Measurements on Ba2MnTeO6 (Fm-3m) find a volume of 13.82 Å³/atom (2 K, diffraction). According to SevenNet-l3i5 (machine-learned potential), Ba2MnTeO6 in Fm-3m, no. 225 (remark: not the ground state) has a volume per atom of 15 Å³ per atom.

At the rev-vdW-DF2 level, SrGe2I6 in C2/m, no. 12 (remark: doubtful: it includes the strain energy of another functional's geometry) shows an E_f of -1.1 eV atom⁻¹.

In the lab, Au (Fm-3m) shows a plasma energy of 8.7 eV. At the DFT-PBEsol level, Au in Fm-3m shows a N(E) within ~0.2 eV of E_F of 0.284 states/eV per atom, an average v_F of 13.37 10⁵ m/s, a direction-averaged Drude plasma frequency of 8.920 eV and an orientation-averaged ρλ product of 8.376 10⁻¹⁶ Ω m².

According to PET-OMAD-S (machine-learned potential), Al6P2AsSb3 in P3m1, no. 156 ((11-20)-plane biaxial strain: +3%) has a lowest Γ-point phonon frequency excluding acoustic modes (imaginary reported as negative) of 35.16 cm^-1.

At the SevenNet-0 (machine-learned potential) level, Ba2Pd2SiGe5 in Amm2 (+3.6% shear strain between [010] and [100]) shows a lowest Γ-point phonon frequency excluding acoustic modes (imaginary reported as negative) of 42.20 cm^-1.

According to SCAN+rVV10, Cu2ZnSiS2Te2 in C2, no. 5 ((001)-plane biaxial strain: +1.5%) has a ΔE vs. the undeformed cell of 2.741 meV/atom and a half-trace of the in-plane stress tensor (compression negative) of 1.618 GPa.

At the DFT (r2SCAN) level, Hf2PtNiGe2 in R3m shows a m_e* of 0.76 mₑ.

At the DFT (r2SCAN) level, Ga5Al2As4Sb3 in R3m, no. 160 ((10-10)-plane biaxial strain: -0.5%) shows a c-axis lattice parameter of 70.99 Å, a volumetric mass density of 5.011 g/cm3, a mean nearest-neighbour (NN) spacing of 2.499 Å, a distance from aluminum to the closest atom in its first coordination shell of 2.452 Å, a longest Al bond length in the first coordination shell of 2.662 Å and a strain component in the direction normal to (10-10) of 0.313 %.